DFT results

Task: estimate the r2SCAN+rVV10 result for monoclinic LiSbO2 [C2/c].
Answer: calculated direct band gap 2.49 eV

Q: What does r2SCAN+U give for Ag2MnV2O8 [Cm]?
A: The largest atomic magnetic moment is 2.60 μ_B, the magnetic polarization J is 0.00 T and the energy of the lowest non-ferromagnetic order relative to the ferromagnetic state is -1 meV per magnetic atom.

Q: What does r²SCAN give for tetragonal GdRhPd5Bi [P4/mmm]?
A: The density is 12.16 g/cm3, the energy relative to competing phases is 59 meV atom⁻¹, the atomisation energy per atom is 4.50 eV atom⁻¹ and the DOS(E_F) is 0.61 per eV per atom.

Task: estimate the r2SCAN+U result for tetragonal Ac2CoAl2O7 [P-42_1m].
Answer: density 6.37 g/cm3 and energy relative to competing phases 54 meV atom⁻¹

Q: What does r2SCAN+rVV10 give for tetragonal Cs2KScBr6 [I4/m]?
A: The density is 3.76 g/cm3, the energy relative to competing phases is 10 meV atom⁻¹ and the atomisation energy per atom is 3.61 eV atom⁻¹.

Task: estimate the r²SCAN result for trigonal V9Si7N2 [P312] (treated as non-magnetic).
Answer: density 5.37 g/cm3, atomisation energy per atom 5.34 eV atom⁻¹ and DOS(E_F) 0.58 per eV per atom

Q: What does HSEsol give for monoclinic CsLiHgCl4 [P2]?
A: The calculated direct band gap is 4.41 eV, the density is 3.66 g/cm3 and the energy relative to competing phases is 16 meV atom⁻¹.

Q: What does GGA-PBE give for tetragonal Sm2Pt2Cd [P4/mbm]?
A: The formation energy per atom is -0.98 eV atom⁻¹.

Q: What does HSE give for rhombohedral ZnHfO3 [R3c]?
A: The calculated band gap E_g is 5.38 eV.

Q: What does r²SCAN give for benitoite-type KCaP3O9?
A: The average volume per atom is 15.0 Å^3/atom.
Experimentally, KCaP3O9 (P-6c2) has a volume of 14.88 Å³/atom (293 K, diffraction).

Task: estimate the GGA-PBE result for tetragonal Cs2MgH4 [I4/mmm].
Answer: average volume per atom 20.2 Å^3/atom
As measured, Cs2MgH4 (Pnma) has a volume of 23.59 Å³/atom (diffraction).

Task: estimate the r²SCAN result for trigonal FeCo2Ge6 [P-3m1].
Answer: magnetic moment per atom 0.00 μB/atom

Q: What does r²SCAN give for Ag6Si2O7 [P2/c]?
A: The formation energy per atom is -1.29 eV atom⁻¹.

Q: What does r²SCAN give for orthorhombic Na3NdO3 [Imma]?
A: The average volume per atom is 15.8 Å^3/atom.

Q: What does r²SCAN give for orthorhombic La2Ni3As4 [C222]?
A: The magnetic moment per atom is 0.00 μB/atom.

Task: estimate the r2SCAN+rVV10 result for monoclinic NbS2ICl [Cm].
Answer: formation energy per atom -1.00 eV atom⁻¹